* C (R$\bar{3}$m), atomically thin sheet, thickness 1 layer: HSEsol (remark: doubtful) work function 4.35 eV; vs lab value: C (graphene monolayer, P63/mmc): work function = 4.63 eV (monolayer, ultraviolet photoelectron spectroscopy)
* TiGeSi (F222), arsenic substituting for silicon, 1 of 12 replaced: MACE-MPA-0 (machine-learned potential) substitution energy -0.02 eV
* Sc$_2$InGa$_2$N$_5$ (Cm): PBE0 computed band gap 3.46 eV
* CsRbMnHgF6 (F-43m): DFT-PBEsol net moment 0.30 μB/atom
* Sn$_2$S$_3$Se (P3m1), arsenic substituting for sulfur (site 3 of 3), 1 of 12 replaced: PBE+D3(BJ) lattice constant a 3.753 Å, lattice constant c 11.23 Å, mean distance from the doped site to its 3 nearest neighbours 2.698 Å, change in volume per atom -2.031 %
* GaScAl$_2$O$_6$ (R3): MACE-MPA-0 (machine-learned potential) bulk modulus 198 GPa
* GaSe, sheet: PBE0@PBE ionization energy 6.67 eV
* antifluorite K$_2$S, arsenic substituting for sulfur, 1 of 8 replaced: PBEsol+D3(BJ) net spin moment of the cell 1 μB, largest spin moment on one atom 0.871 μB
* TaNb (Pm$\bar{3}$m): DFT-r2SCAN density of states within about 0.4 eV of the Fermi level 1.319 states/eV per atom, shear modulus (Hill average) 51.66 GPa, Young's modulus (Hill average) 142.2 GPa, energy of mixing from Nb and Ta in the Im-3m structure 5.883 meV/atom, Poisson's ratio (Hill average) 0.377, longitudinal speed of sound in a polycrystal 4.572 km/s
* InAl$_4$P$_3$As$_2$ (Imm2): MACE-MPA-0 (machine-learned potential) shear modulus (Hill average) 37.64 GPa, Young's modulus (Hill average) 98.33 GPa, Poisson's ratio (Hill average) 0.306, Vickers hardness (empirical estimate) 5.683 GPa, longitudinal speed of sound in a polycrystal 6.296 km/s, transverse speed of sound in a polycrystal 3.327 km/s
* pyrite-type NiS2 (Pa-3), (001) surface, 11.0 Å film: DFT-r2SCAN density of states within about 0.2 eV of the Fermi level 0.665 states/eV per atom
* Sc$_2$Ge$_2$S$_5$ (P$\bar{3}$m1): DFT (LDA) computed band gap 0.86 eV
* Cs$_2$SnBr$_2$I$_4$(110) surface (Imm2), 6.6-Å-thick slab: DFT-PBEsol mean distance to the nearest neighbour 2.971 Å, distance between the film's outermost nuclei 3.427 Å, shortest distance between two atoms 2.641 Å
* BiTeI, Si substituting for Bi in a sheet, under +0.75% of biaxial strain in its plane, 8.33% Si: DFT-PBE net spin moment of the cell 1 μB, largest spin moment on one atom 0.184 μB
* Hf$_3$Ti$_2$N$_5$ (C2/m): DFT-PBE density of states within about 0.4 eV of the Fermi level 0.390 states/eV per atom
* TaWN2 (P-6m2), (11-20) surface, 8.7 Å film: DFT-PBE density of states within about 0.2 eV of the Fermi level 0.350 states/eV per atom
* Pb$_3$HgSeTe$_3$ (Amm2), neutral lead-on-selenium antisite, 32-atom host supercell, chemical potentials taken from the elemental phases: DFT-PBEsol defect formation energy 1.52 eV
* Pt$_4$GeSi (C2/m): PET-OMAD-S (machine-learned potential) bulk modulus 203 GPa
* LaNiSi$_2$(001) surface (Cmcm), 8.2-Å-thick slab: MACE-MPA-0 (machine-learned potential) surface energy 1.22 J/m2
* In$_4$AlP$_3$As$_2$(11$\bar{2}$0) surface (R3m), 6.2-Å-thick slab: DFT-PBEsol mean distance to the nearest neighbour 2.495 Å, distance between the film's outermost nuclei 4.875 Å, shortest distance between two atoms 2.319 Å
* C14 TiFe$_2$: DFT-r2SCAN (remark: doubtful) spin polarisation near the Fermi level -11.54 %, largest spin moment on one atom 2.561 μB; vs lab value: ordered moment = 1.4 μB (for Fe, the largest, on the 6h site, at 4 K)
* 1T-TiS2 (P-3m1), under +1% of biaxial strain in the (0001) plane: DFT-HSE06 computed widest gap near the Fermi level 0.591 eV, computed gap between filled and empty levels 0.591 eV; vs lab value: unstrained TiS2 (P-3m1): band gap = 0.2 eV (approximate, degenerate semiconductor)
* gray antimony (Sb), neutral antimony vacancy, -2% biaxial (0001) strain, 32-atom supercell, elemental reference states: DFT-PBEsol defect formation energy 1.20 eV; vs lab value: Sb (rhombohedral, R-3m): vacancy formation energy = 1.4 eV
* BaSrF4 (P4/nmm), (100) surface, 6.3 Å film: HSE06@PBE computed smallest direct gap 7.141 eV